| Crystal | Space group | System | expt. | Theory | Result |
|---|---|---|---|---|---|
| H6O2MnF6 | P321, No. 150 | - | - | r²SCAN+rVV10 | net magnetization 0.00 μ_B/atom |
| FeVKAs2 | I-4m2, No. 119 | - | - | r2SCAN meta-GGA | formation enthalpy -0.51 eV per atom |
| CuBiBa2O6 | Fm-3m, No. 225 | - | - | r2SCAN meta-GGA | formation enthalpy -1.77 eV per atom |
| Gd2Li2KAs3 | R-3m, No. 166 | - | - | r2SCAN meta-GGA | shear modulus of elasticity 34 GPa; E 81 GPa |
| NaHS | P21/m, No. 11 | - | - | G0W0 with the Bethe-Salpeter equation (from r²SCAN) | calculated G0W0+BSE optical gap 5.10 eV; lowest G₀W₀-BSE excitation energy at Q = 0 5.10 eV; calculated exciton binding energy Eb accounted for in the optical band gap 0.76 eV |
| IrSbP | P21212, No. 18 | - | - | r²SCAN+rVV10 | formation enthalpy -0.58 eV per atom |
| BaF2 | P21/m, No. 11 | - | BaF2 (Fm-3m): density = 4.88 g/cm³ (single crystal), cohesive energy = 5.31 eV per atom (heats of formation) | DFT (PBE) | density 5.12 g/cc; cohesive energy 5.21 eV per atom |
| CuCrO2 | R-3m | - | - | r²SCAN+U | density 5.62 g/cc; decomposition energy ΔEd (compound minus competing phases) -50 meV per atom |
| FeRuF6 | R-3 | - | - | r²SCAN+rVV10 | highest magnetic moment on any atom 3.89 μ_B; Js 0.00 T |
| CsFeCl4 | I41/a | - | CsFeCl4 (BaSO4 type, Pnma): density = 2.74 g/cm³ (single crystal) | DFT (PBE) | density 2.48 g/cc; decomposition energy ΔEd (compound minus competing phases) 12 meV per atom; cohesive energy 3.21 eV per atom |
| cubic double perovskite InAgCs2Br6 | - | - | - | an optimally tuned hybrid (PBE-based, with a spin-orbit correction) | offset of the lowest direct gap above the band gap, calculated with the optimally tuned hybrid 0.00 eV |
| FeCaOS | P63mc, No. 186 | - | - | DFT (PBE) | net magnetization 0.00 μ_B/atom |
| trigonal YOF | - | - | volume = 13.10 Å³/atom (diffraction) | r2SCAN meta-GGA | volume per atom 13.1 Å³/atom |
| OsCrCd2O6 | R3, No. 146 | - | - | r2SCAN meta-GGA | density 7.77 g/cc; decomposition energy ΔEd (compound minus competing phases) 45 meV per atom; cohesive energy 4.59 eV per atom |
| AlPt4Sc | P4/mmm, No. 123 | - | - | r2SCAN meta-GGA | decomposition energy ΔEd (compound minus competing phases) -26 meV per atom; density of states at the Fermi level 0.18 per eV per atom |
| AlAuHf | P4122, No. 91 | without spin polarization | - | r2SCAN meta-GGA | volume per atom 17.5 Å³/atom |
| MnLiO2 | Cmc21, No. 36 | - | MnLiO2 (Pmmn): volume = 9.17 Å³/atom (diffraction) | r²SCAN+U+rVV10 | volume per atom 9.2 Å³/atom |
| Ti3Li4O8 | F222, No. 22 | - | - | r2SCAN meta-GGA | density 3.54 g/cc; decomposition energy ΔEd (compound minus competing phases) 45 meV per atom; cohesive energy 5.79 eV per atom |
| Ag2S | Cmcm | - | - | an optimally tuned hybrid (PBE-based) | tuned short-range exact-exchange mixing parameter 21.0 %; second central moment of the Wannier function used in the tuning procedure 2.64 Å² |
| Pt2RbS3 | R-3m, No. 166 | - | - | r²SCAN+rVV10 | bulk modulus K 40 GPa |
| AgCuSe | Cmcm | - | - | HSE06 hybrid DFT | calculated Eg^dir 0.68 eV |
| Ga3CuIr2Th3 | P-62m, No. 189 | - | - | r2SCAN meta-GGA | density 12.17 g/cc; decomposition energy ΔEd (compound minus competing phases) 1 meV per atom; cohesive energy 5.77 eV per atom; density of states at the Fermi level 0.28 per eV per atom |
| BiSbO3 | Imma, No. 74 | - | - | DFT (PBE) | formation enthalpy -1.22 eV per atom |
| double perovskite RuLa2NaO6 | - | - | - | r²SCAN+rVV10 | formation enthalpy -2.70 eV per atom |